{"compound": "CuO", "space_group": "P42/mmc", "system": "(101) surface, 10.2 Å film", "method": "r2SCAN meta-GGA", "work function [eV]": 5.5, "experimental value": "CuO (C2/c): work function = 5.34 eV (photoemission)"}
{"compound": "InSbTe3", "system": "V(Te)[0] defect (next to 2 In and 1 Sb) in a sheet, supercell size: 20 atoms", "method": "r2SCAN meta-GGA", "work function [eV]": 4.7}
{"compound": "AuCu3-type LaPb3", "system": "(111) surface, 5.7 Å thin film", "method": "GGA-PBE", "work function [eV]": 3.4}
{"compound": "bcc iron", "system": "(110) surface, 5.9 Å thin film", "method": "GGA-PBEsol", "work function [eV]": 5.0, "experimental value": "work function = 5.05 eV (bcc, single crystal, (110) face)"}
{"compound": "Al2Cu", "space_group": "No. 164", "system": "(10-10) surface, 12.3 Å thin film", "method": "GGA-PBEsol", "work function [eV]": 4.1}
{"compound": "NiAg2Cu2Al5", "space_group": "No. 8", "system": "(010) surface, 6.1 Å thin film", "method": "GGA-PBE", "work function [eV]": 4.5}
{"compound": "CoNiAl2", "space_group": "P21", "system": "(100) surface, 9.1 Å film", "method": "GGA-PBEsol", "work function [eV]": 4.6}
{"compound": "Li3Ag2", "space_group": "No. 123", "system": "(110) surface, 4.5 Å thin film", "method": "GGA-PBEsol", "work function [eV]": 3.3}
{"compound": "IrCo3Ni2", "space_group": "No. 164", "system": "(10-10) surface, 8.8 Å thin film", "method": "vdW-DF-C09", "work function [eV]": 4.7}
{"compound": "tantalum ditelluride", "space_group": "No. 194", "system": "atomically thin sheet, 3-layer stack", "method": "rSCAN", "work function [eV]": 5.2}
{"compound": "L10 PdAu", "system": "(110) surface, 6.0 Å thin film", "method": "DFT-LDA", "work function [eV]": 5.8}
{"compound": "niobium diselenide", "space_group": "No. 194", "system": "atomically thin sheet, 3-layer stack", "method": "vdW-DF-C09", "work function [eV]": 5.8, "experimental value": "NbSe2 (P63/mmc): work function = 5.9 eV"}
{"compound": "Y2Sc3N5", "system": "thin (100)-oriented layer, approximately 10 Å thick, {211} in cubic notation, with indium replacing the outermost yttrium", "method": "GGA-PBE", "work function [eV]": 5.0}
{"compound": "PbLi2Sn", "space_group": "No. 225", "system": "(110) surface, 7.4 Å thin film", "method": "WC", "work function [eV]": 4.0}
{"compound": "ordered W0.5Mo0.5N", "space_group": "No. 164", "system": "(10-10) surface, 7.3 Å thin film", "method": "r2SCAN+D3(BJ)", "work function [eV]": 4.5}
{"compound": "PdTe2", "space_group": "P-3m1", "system": "(10-10) surface, 10.5 Å film", "method": "r2SCAN+rVV10", "work function [eV]": 5.0}
{"compound": "NbCoTe2", "system": "Ni(Co) defect in a sheet, 1 out of 8", "method": "GGA-PBE", "work function [eV]": 3.8}
{"compound": "TiPdSi2", "space_group": "P21/m", "system": "(010) surface, 7.0 Å film", "method": "PW91", "work function [eV]": 4.4}
{"compound": "TaNbAsP", "space_group": "Imm2", "system": "(010) surface, 5.1 Å film", "method": "r2SCAN meta-GGA", "work function [eV]": 4.6}
{"compound": "osbornite (titanium nitride)", "system": "(110) surface, 7.4 Å thin film", "method": "GGA-PBEsol", "work function [eV]": 3.1, "experimental value": "TiN (Fm-3m): work function = 3.75 eV"}
{"compound": "β-diniobium nitride", "system": "(10-10) surface, 9.1 Å thin film", "method": "r2SCAN meta-GGA", "work function [eV]": 3.8}
{"compound": "CoFe", "space_group": "No. 221", "system": "(110) surface, 7.9 Å thin film", "method": "GGA-PBEsol", "work function [eV]": 5.0}
{"compound": "CoTi", "space_group": "No. 221", "system": "(110) surface, 8.3 Å thin film", "method": "GGA-PBE", "remark": "doubtful", "work function [eV]": 4.1}
{"compound": "GeC3", "space_group": "Imm2", "system": "(100) surface, 5.7 Å film", "method": "GGA-PBE", "work function [eV]": 5.0}